DFT results

We ran SevenNet-0+D3(BJ) (machine-learned potential) on Cu₂Se [Pn-3m] and found that its atomic volume is 23.3 Å³ per atom. As measured, Cu2Se (F-43m) has a volume of 16.60 Å³/atom (diffraction).
We ran SevenNet-l3i5 (machine-learned potential) on Ni₂CoRh [C2/m] and found that its wavenumber of the lowest-lying optical phonon at the Brillouin zone centre (negative if imaginary) is 106.5 cm^-1.
When Zr₂BaSrO₆ [P4/mmm] is calculated with DFT-PBEsol, the atomic volume is 14.4 Å³ per atom.
We ran DFT-PBEsol on AlCu2InO4 [P-3m1] (-2.4% biaxial strain in the (0001) plane) and found that its wavenumber of the lowest-lying optical phonon at the Brillouin zone centre (negative if imaginary) is 48.57 cm^-1.
We ran DFT (LDA) on MoFeGa2Ge2 [P-4m2] (+1.6% uniaxial strain along [100], other dimensions held) and found that its calculated bandgap energy is 0.00 eV.
When SbGaP₂ [P3m1] is calculated with PBE+D3(BJ), the density of states within about 0.2 eV of the Fermi energy is 0.368 states/eV per atom.
When HfSi₃C₂Ge₂ [P3m1] is calculated with DFT-PBEsol, the atomic volume is 14.7 Å³ per atom.
We ran DFT-PBE on a sheet of HfSn3Se6S2 (-1.5% biaxial strain in its plane) (remark: doubtful: the gap is so narrow that the bands may be inverted) and found that its electron effective mass is 0.37 m_0.
We ran DFT (LDA) on Sn₂CGe [P-4m2] (at 6 GPa) and found that its wavenumber of the lowest-lying optical phonon at the Brillouin zone centre (negative if imaginary) is 76.30 cm^-1.
When Mo₂WTaS₈ [Imm2] (+2.4% biaxial strain in the (010) plane) is calculated with GFN1-xTB (tight binding), the density of states within about 0.4 eV of the Fermi energy is 0.298 states/eV per atom.
When Zr₂TaN₃ [I4/mmm] (+3% uniaxial strain along [100]) is calculated with DFT (r2SCAN) (remark: doubtful), the strain energy per atom is 8.709 meV/atom.
When TiZrPb₂O₆ [P4/mmm] (at 7.5 GPa) is calculated with DFT (LDA), the calculated bandgap energy is 1.50 eV.